DFT results

compound, symmetry, system, theory, result, experiment
PbSnCdSe3, "I4mm, tetragonal", -, HSE06, mean density of states in a window of roughly ±0.2 eV centred on E_F 0.034 states/eV per atom, -
Fe3Sn2, R-3m, +1% uniaxial strain along [0001], r2SCAN, mean density of states in a window of roughly ±0.2 eV centred on E_F 0.507 states/eV per atom; spin polarisation of the electronic states near the Fermi level -21.33 %; largest single-site spin moment (m_max) 2.477 μ_B, "unstrained Fe3Sn2 (R-3m): ordered moment = 2.1 μB (single crystal, for Fe, 5 K, saturation magnetization per Fe)"